{"formula": "TiPtRu2", "sg": "P4/mmm", "xc": "SOGGA", "formation energy [eV/atom]": -0.47}
{"formula": "In2Bi", "sg": "P6_3/mmc", "xc": "HSE", "theoretical band gap [eV]": 0.00}
{"formula": "YAuTe2", "sg": "R-3m", "xc": "GGA-PBEsol", "remark": "without LO-TO splitting", "highest zone-center phonon frequency [cm-1]": 213}
{"formula": "ordered PtSe1.5Te0.5", "sg": "P3m1", "case": "uniaxial [1-100] strain of -1%", "xc": "r2SCAN+D3(BJ)", "density of states within about 0.2 eV of the Fermi level [states/eV per atom]": 0.248, "energy relative to the unstrained cell [meV/atom]": 0.796, "uniaxial stress, positive in tension [GPa]": -1.168}
{"formula": "LaNbSe4", "sg": "P2/c", "xc": "SevenNet-0+D3(BJ) (machine-learned potential)", "shear modulus (Hill average) [GPa]": 10.63, "Young's modulus (Hill average) [GPa]": 29.80, "Poisson's ratio (Hill average)": 0.402, "longitudinal speed of sound in a polycrystal [km/s]": 3.319, "transverse speed of sound in a polycrystal [km/s]": 1.346, "elastic Debye temperature [K]": 153.5}
{"formula": "KSnS3", "sg": "P-1", "case": "-3% (001) biaxial strain", "xc": "RS-DDH", "theoretical smallest direct gap [eV]": 3.064}
{"formula": "SrCu4P2", "sg": "R-3m", "xc": "r2SCAN+SOC", "formation energy [eV/atom]": -0.47}
{"formula": "BAl3P3As", "sg": "Pmm2", "xc": "GGA-PBEsol", "bulk modulus [GPa]": 94}
{"formula": "Pt2Se3S", "sg": "P2/m", "xc": "r2SCAN+D3(BJ)", "volume [Å³/atom]": 21.0}
{"formula": "WMo2", "sg": "Fmmm", "xc": "vdW-DF2", "volume [Å³/atom]": 16.9}
{"formula": "Rb2PtSe2", "sg": "Immm", "xc": "r²SCAN", "density [g/cm³]": 5.889, "mean distance to the nearest neighbour [Å]": 2.893, "lattice constant a [Å]": 3.797, "lattice constant b [Å]": 7.641, "lattice constant c [Å]": 10.18, "mean distance from the Se site to its 2 nearest neighbours [Å]": 2.498}
{"formula": "TaPd", "sg": "Pmma", "xc": "MACE-MPA-0 (machine-learned potential)", "formation energy [eV/atom]": -0.25}
{"formula": "SrZnAsH", "sg": "P3m1", "xc": "MGGAC", "mean electron effective mass [m_e]": 0.52}
{"formula": "Gd2Si2O7", "sg": "C2/m", "case": "-0.75% biaxial strain in the (100) plane", "xc": "MACE-MPA-0 (machine-learned potential)", "volume [Å³/atom]": 13.7, "experimental value": "unstrained Gd2Si2O7 (P-1): volume = 12.29 Å³/atom (diffraction)"}
{"formula": "β-Sn", "sg": "I4_1/amd", "case": "+2% (110) biaxial strain", "xc": "LDA", "lowest optical phonon at the zone centre (negative if imaginary) [cm⁻¹]": 46.85}
{"formula": "NaCaLaCl6", "sg": "P3", "xc": "GGA-PBEsol", "shear modulus (Hill average) [GPa]": 19.07, "Young's modulus (Hill average) [GPa]": 49.72, "elastic constant C11 [GPa]": 63.67, "elastic constant C12 [GPa]": 26.83, "elastic constant C13 [GPa]": 34.37}
{"formula": "SrCaNI", "sg": "P-3m1", "xc": "GGA-PBEsol", "lowest optical phonon at the zone centre (negative if imaginary) [cm⁻¹]": 49.01, "mean electronic relative permittivity": 5.809, "long-wavelength refractive index (mean over directions)": 2.410, "birefringence (extraordinary less ordinary index)": 0.012}
{"formula": "LiNaZnS2", "sg": "C2/c", "xc": "DSH", "theoretical smallest direct gap [eV]": 5.074, "experimental value": "LiNaZnS2 (alloy, P-3m1): band gap = 3.41 eV (UV-Vis transmission)"}
{"formula": "ordered Sr0.5Ca0.5O", "sg": "I4_1/amd", "case": "uniaxial [110] strain of -1.5%", "xc": "r²SCAN", "lattice constant a [Å]": 4.974, "lattice constant c [Å]": 9.953, "density [g/cm³]": 4.309, "mean distance to the nearest neighbour [Å]": 2.413, "shortest distance from Sr to its first shell of neighbours [Å]": 2.489, "longest distance from Sr to its first shell of neighbours [Å]": 2.589}
{"formula": "Hg5S4Te", "sg": "P3m1", "xc": "Stillinger-Weber (force field)", "lowest optical phonon at the zone centre (negative if imaginary) [cm⁻¹]": 14.69}
{"formula": "Sb2S2Se", "sg": "R-3m", "case": "under 3 GPa pressure", "xc": "HSE12", "theoretical smallest direct gap [eV]": 0.696, "experimental value": "Sb2S2Se (alloy, Pnma): band gap = 1.42 eV (film, optical transmission)"}
{"formula": "ScPtAs", "sg": "F-43m", "xc": "GGA-PBEsol", "lowest optical phonon at the zone centre (negative if imaginary) [cm⁻¹]": 161.2}
{"formula": "HfTi2ZrN4", "sg": "P3m1", "xc": "MACE-MPA-0 (machine-learned potential)", "elastic constant C44 [GPa]": 119.5, "Poisson's ratio (Hill average)": 0.245, "longitudinal speed of sound in a polycrystal [km/s]": 7.476, "transverse speed of sound in a polycrystal [km/s]": 4.343, "elastic Debye temperature [K]": 650.6}
{"formula": "La6P2Se3S", "sg": "C2", "xc": "HSE", "formation energy [eV/atom]": -2.15}